With DFT (PBEsol), we obtain for NiAg [R3̄m, No. 166] ([0001] axis strained uniaxially by +1%) a calculated band gap of 0.0 eV. With DFT-LDA, we obtain for Ga₂AlSbAs₂ [Cm, No. 8] (biaxially strained by +1% in the (001) plane) a calculated band gap of 0.6 eV. Calculations on Co₂NiAl [Pmmm, No. 47] with PET-OMat-S (machine-learned potential) yield a formation energy of -0.2 eV/atom. With DFT (PBE), we obtain for a freestanding sheet of BaSn₃O₄ (remark: doubtful) an ionization potential of 5.1 eV. Calculations on LiTaO3 [Pnma] with r2SCAN meta-GGA yield an energy relative to the R3c structure of 111.3 meV/atom. Calculations on Li2Si2O5 [Ccc2] (+2% biaxial strain in the (001) plane) with DFT (PBEsol) (remark: doubtful) yield a hole mass (harmonic mean over directions) of 4.044 m_e. With DFT (PBEsol), we obtain for InPN₂ [P3m1, No. 156] (keeping the InBN₂ lattice) a density of states within about 0.2 eV of the Fermi level of 0.429 states/eV per atom and a mean Fermi velocity of 3.288 10⁵ m/s. With DFT-LDA, we obtain for antiperovskite Ca3SnO [Pm-3m] (+0.75% uniaxial strain along [001]) an energy relative to the unstrained cell of 0.422 meV/atom and a uniaxial stress, positive in tension of 0.847 GPa. Calculations on Ga2TeSe [P-6m2] (at 8 GPa) with DFT-LDA (remark: without LO-TO splitting) yield a highest zone-center phonon of 338 cm-1. With rev-vdW-DF2, we obtain for CuSn₃O₄ [P4mm, No. 99] (+3% biaxial (001) strain at constant perpendicular cell length) a calculated band gap of 0.0 eV. With PBE+D4, we obtain for CdZn3O4 [I-42m] (remark: doubtful: the gap is so narrow that the bands may be inverted) an electron effective mass of 0.07 m_e. Calculations on HfMo₃N₄ [P4/mmm, No. 123] with PW91 yield a density of states at the Fermi level of 0.670 states/eV per atom. With r2SCAN+rVV10, we obtain for CdSnO2 [P4mm] (at 1.5 GPa) a volume of 16 Å³/atom. Calculations on MgZn3O4 [Pmm2] (+1.5% biaxial strain in the (001) plane) with DFT (PBE) (remark: doubtful) yield a static dielectric constant of 9. Measurements on unstrained TiO2 (anatase, I41/amd) find a smallest direct gap of 3.5 eV. With GFN1-xTB (tight binding), we obtain for TiO₂-II [Pbcn, No. 60] ([010] axis strained uniaxially by -1%) a calculated smallest direct gap of 2.017 eV. With DFT (PBE), we obtain for LaNi₅Sn [P6₃/mmc, No. 194] a largest spin moment on one atom of 0.010 μB. With WC, we obtain for MnFePtNi [Pmmm, No. 47] (+2.4% biaxial (010) strain at constant perpendicular cell length) a calculated band gap of 0.0 eV. With LAK, we obtain for Ba₂ZrPbO₆ [Fm3̄m, No. 225] (remark: doubtful: it includes the strain energy of another functional's geometry) a formation energy of -2.8 eV/atom. When unstrained HfO2 (P21/c) is measured, the volume is 11.53 Å³/atom (diffraction). With DFT (PBE), we obtain for rutile HfO₂ [P4₂/mnm, No. 136] (biaxially strained by -1% in the (001) plane) a volume of 13 Å³/atom. Calculations on TiSiC2 [P3m1] with DFT-LDA (remark: doubtful: it includes the strain energy of another functional's geometry) yield a formation energy of -0.1 eV/atom. With r2SCAN meta-GGA, we obtain for SrAl₂HfO₆ [Imm2, No. 44] (biaxially strained by +1.6% in the (001) plane) an electron effective mass of 1.24 m_e. With r2SCAN meta-GGA, we obtain for TlAlAs₂ [P4/mmm, No. 123] (under an applied pressure of 3 GPa) a volume of 21 Å³/atom. Calculations on pyrite-type PdSe₂ ([110] axis strained uniaxially by -2.4%) with DFT (PBEsol) yield a density of states within about 0.4 eV of the Fermi level of 0.578 states/eV per atom, an energy relative to the unstrained cell of 2.472 meV/atom and a uniaxial stress, positive in tension of -1.709 GPa. Calculations on MoSSe [P6̄m2, No. 187] ([112̄0] axis strained uniaxially by -1.5%) with PBE+D3(BJ) yield a volume of 18 Å³/atom. Measurements on BiPd (P63/mmc) find a volume of 22.04 Å³/atom (diffraction). Calculations on BiPd [P63/mmc] with DFT (PBE) yield a volume of 23 Å³/atom. With r2SCAN+D3(BJ), we obtain for Ag₅PS₄I₂ [Amm2, No. 38] (remark: doubtful) a hole mass (harmonic mean over directions) of 0.976 m_e. With r2SCAN meta-GGA, we obtain for SrAl4 [I4/mmm] (+1.6% biaxial strain in the (100) plane, other dimensions held) a density of states within about 0.2 eV of the Fermi level of 0.239 states/eV per atom, an energy relative to the unstrained cell of 4.727 meV/atom and a mean in-plane stress, positive in tension of 2.118 GPa. Calculations on HfNbGe₂O₈ [I4̄m2, No. 119] with MACE-MPA-0 (machine-learned potential) yield an elastic constant C44 of 70.48 GPa, a Poisson's ratio (Hill average) of 0.326, a longitudinal speed of sound in a polycrystal of 6.868 km/s, a transverse speed of sound in a polycrystal of 3.493 km/s and an elastic Debye temperature of 513.3 K. With HSE06@PBE, we obtain for Ca₄AsBiO [I4mm, No. 107] a calculated smallest direct gap of 2.135 eV. Calculations on Cr₃TiN [R3̄m, No. 166] with MACE-MPA-0 (machine-learned potential) (remark: doubtful) yield a formation energy of -0.2 eV/atom. Calculations on RbCdF₃ [Pm3̄m, No. 221] (biaxially strained by -0.75% in the (110) plane) with RPBE (remark: doubtful) yield a hole mass (harmonic mean over directions) of 1.037 m_e. With DFT (PBEsol), we obtain for Na₅Cl₄Br [R3̄m, No. 166] (+2.4% biaxial (112̄0) strain at constant perpendicular cell length) a mean distance to the nearest neighbour of 2.862 Å, a shortest distance from Br to its first shell of neighbours of 2.959 Å and a longest distance from Br to its first shell of neighbours of 2.982 Å.